DFT (r2SCAN) run on Sr2YO3 (space group P-3m1), P3m1 order with 33% unlike pairs finished: lattice parameter a = 3.526 angstrom, unit cell dimension c = 8.789 angstrom, ρ_calc = 5.479 g/cm^3, avg. NN distance rNN = 2.458 angstrom
PET-OMat-S (machine-learned potential) run on PtPbH6 (space group R-3m, rhombohedral) finished: cell volume per atom = 10.5 Å3/atom
r2SCAN+rVV10 run on FeSnPb2O6 (space group R-3, rhombohedral), ordered R-3 structure with 0% unlike-atom pairs finished: cell volume per atom = 15.5 Å3/atom
HSE06+D3 run on 3R-MoS2 (space group R3m), +4.5% shear strain between [11-20] and [0001] finished: calculated Eg^dir = 2.272 eV, hole conductivity effective mass (directional harmonic mean) = 0.712 m_e, E_strain = 1.080 meV per atom, τ = 0.569 GPa; vs observed: unstrained MoS2 (2H, P63/mmc): hole mass 0.8 m_e (in the basal plane, 20 K, ARPES)
DFT-PBEsol run on Co2PtCu2 (space group R-3m, rhombohedral) finished: magnetic moment = 0.72 μ_B/atom
DFT-PBEsol run on HfZrO2Se2 (space group Pmm2), at 4 GPa finished: lattice parameter a = 3.890 angstrom, cell parameter along the b axis = 3.899 angstrom, unit cell dimension c = 7.446 angstrom, ρ_calc = 6.758 g/cm^3, avg. NN distance rNN = 2.197 angstrom, distance from hafnium to the closest atom in its first coordination shell = 1.959 angstrom
r2SCAN+D4 run on MgHg2Zn3Te6 (space group Pmm2, orthorhombic), pressurized to 2 GPa finished: cell volume per atom = 30.0 Å3/atom
TPSS run on Mo (space group Fm-3m) finished: density of electronic states g(E) within roughly 0.2 eV on either side of the Fermi level = 1.276 states/eV per atom, average electron speed at the Fermi level = 5.431 10⁵ m/s